First-principles data

* Lu3O4Br in Cmcm: PBE mean atomic volume 15.2 Å3/atom
* TiHg in P4/nmm, spin-unpolarized: r2SCAN mean atomic volume 19.0 Å3/atom; vs measured: TiHg (P4/mmm): volume 18.29 Å³/atom (diffraction)
* SbTeBr in Pnma: r²SCAN+rVV10 mean atomic volume 32.8 Å3/atom
* LiMn2FeO4 in I-42m: r²SCAN+U mean atomic volume 12.2 Å3/atom
* α-quartz-type FePO4: r²SCAN+U mean atomic volume 13.8 Å3/atom; vs measured: volume 13.94 Å³/atom (diffraction)
* CaPt4As2 in P4_2/mnm: r2SCAN mean atomic volume 17.5 Å3/atom
* 6H-Ba4Ta2O9 in P6_3/m: r2SCAN mean atomic volume 17.7 Å3/atom; vs measured: volume 17.83 Å³/atom (diffraction)
* CrB2O4F2 in Cm: r²SCAN+rVV10 mean atomic volume 8.4 Å3/atom
* HfAuAl in P63mc: r2SCAN mean atomic volume 18.4 Å3/atom
* MgSc2Se4 in Imma: r2SCAN mean atomic volume 23.2 Å3/atom
* TlZrF6 in R-3: r2SCAN mean atomic volume 17.7 Å3/atom
* AgAl5S8 in F-43m: r2SCAN mean atomic volume 18.5 Å3/atom
* BaP2O6 in P-31m: PBE mean atomic volume 12.1 Å3/atom; vs measured: BaP2O6 (P212121): volume 13.95 Å³/atom (293 K, diffraction)
* MgPdBr6 in Fdd2: r²SCAN+rVV10 mean atomic volume 27.6 Å3/atom
* AgV2S4 in I4_1/amd: r2SCAN mean atomic volume 18.8 Å3/atom
* Ba2MnScO5 in Pbam: r²SCAN+U mean atomic volume 14.9 Å3/atom